{"compound": "Au₂Lu", "space_group": "I4/mmm", "method": "DFT (r2SCAN)", "atomic volume [Å^3/atom]": 19.8}
{"compound": "ScNa₃Br₆", "space_group": "P3̄1c", "method": "r2SCAN+rVV10", "atomic volume [Å^3/atom]": 29.0, "experiment": "volume 29.78 Å³/atom (diffraction)"}
{"compound": "In₂Hg₅Se₈", "space_group": "I4̄m2", "method": "r2SCAN+rVV10", "atomic volume [Å^3/atom]": 28.6}
{"compound": "wadeite-type SnRb₂Si₃O₉", "method": "r2SCAN+rVV10", "atomic volume [Å^3/atom]": 14.1, "experiment": "volume 13.97 Å³/atom (diffraction)"}
{"compound": "GaZr₇C₈", "space_group": "Fm3̄m", "system": "treated as non-magnetic", "method": "DFT (r2SCAN)", "atomic volume [Å^3/atom]": 12.9}
{"compound": "CuSr", "space_group": "Pm3̄m", "method": "r2SCAN+rVV10", "atomic volume [Å^3/atom]": 25.8}
{"compound": "FeTcTi₂", "space_group": "Fm3̄m", "method": "DFT (r2SCAN)", "atomic volume [Å^3/atom]": 13.9}
{"compound": "Ca2PtRhO6", "space_group": "P21/c", "method": "DFT (r2SCAN)", "atomic volume [Å^3/atom]": 11.4}
{"compound": "La₅Te₄I", "space_group": "I4/m", "method": "r2SCAN+rVV10", "atomic volume [Å^3/atom]": 33.7}
{"compound": "pyrochlore Y2Ti2O7", "space_group": "Fd-3m", "method": "hybrid DFT (HSE06)", "atomic volume [Å^3/atom]": 11.6, "experiment": "volume 11.70 Å³/atom (293 K, diffraction)"}
{"compound": "Ga₉Pt₂Ho₃", "space_group": "Immm", "method": "DFT (r2SCAN)", "atomic volume [Å^3/atom]": 18.0}
{"compound": "ordered Hf₀.₂₅Zr₀.₇₅C", "space_group": "Pm3̄m", "method": "DFT (r2SCAN)", "atomic volume [Å^3/atom]": 12.9}
{"compound": "SrTe₂", "space_group": "I4/mcm", "method": "rev-vdW-DF2", "atomic volume [Å^3/atom]": 34.3}
{"compound": "MgCdSeS", "space_group": "P3m1", "method": "HSEsol", "atomic volume [Å^3/atom]": 25.1}
{"compound": "ZrN (zirconium(III) nitride)", "space_group": "P6₃/mmc", "method": "DFT (r2SCAN)", "atomic volume [Å^3/atom]": 12.3, "experiment": "ZrN (Fm-3m): volume 11.99 Å³/atom (diffraction)"}
{"compound": "BiAlB₂O₆", "space_group": "C2", "method": "HSEsol", "atomic volume [Å^3/atom]": 13.7}